Simulation summary

We ran r²SCAN on rhombohedral MgLa2SnO6 [R-3] and found that its ε(0) is 42.9. When MgLa2SnO6 (P21/c) is measured, the static permittivity is 19.7 (powder, Hakki-Coleman microwave resonator).
When brownmillerite Sr2In2O5 [Ima2] (+2.4% biaxial strain parallel to (100), zero out-of-plane strain) is calculated with r²SCAN, the ε(0) is 15.4.
We ran GGA-PBEsol on triclinic Zn6S2TeSe3 [P1] (uniaxially strained by +1.5% along [001], zero transverse strain) (remark: doubtful) and found that its ε(0) is 10.5.
We ran GGA-PBEsol on tetragonal Ag2Cu2TiS4 [I-42m] and found that its ε(0) is 9.6.
When monoclinic BeCu2Br3Cl [Cm] is calculated with GGA-PBEsol, the ε(0) is 6.0.
We ran r²SCAN on NaLi3Sr2S4 [Cm] and found that its ε(0) is 9.2.
We ran GGA-PBEsol on tetragonal sodium gallate (NaGaO2) [I-42d] (-3% equibiaxial strain in (100)) and found that its ε(0) is 7.4.
When monoclinic Na2Pt2P2S7O [Cm] is calculated with GGA-PBEsol, the ε(0) is 9.6.
We ran GGA-PBEsol on wurtzite gallium(III) phosphide [P6_3mc] (remark: doubtful) and found that its ε(0) is 12.3. Measurements on GaP (zincblende, F-43m) find a static permittivity of 10.86 (75.7 K, low-frequency capacitance).
When CaWO4 [P2/c] is calculated with GGA-PBEsol, the ε(0) is 14.7. In experiments on CaWO4 (I41/a), the static permittivity is 10 (ceramic, microwave frequency).
When tetragonal BaAu2O4 [I4_1/a] (-1.2% axial strain in the [001] direction) is calculated with r²SCAN, the ε(0) is 10.1.
We ran GGA-PBEsol on monoclinic lithium triniobate (LiNb3O8) [Cm] and found that its ε(0) is 30.5. As measured, LiNb3O8 (P21/c) has a static permittivity of 34.
We ran GGA-PBEsol on monoclinic Al3GaP2Sb2 [Pm] (remark: doubtful) and found that its ε(0) is 13.1.
When wurtzite magnesium telluride [P6_3mc] (-3% axial strain in the [11-20] direction) is calculated with GGA-PBEsol, the ε(0) is 7.9. Measurements on unstrained MgTe (β, wurtzite, P63mc) find a static permittivity of 6.1.
We ran GGA-PBEsol on CsTaF6 [Fm-3m] and found that its ε(0) is 3.6.
We ran r2SCAN+D3(BJ)-ATM on monoclinic Ca2ZrTiO6 [C2/m] and found that its ε(0) is 79.9.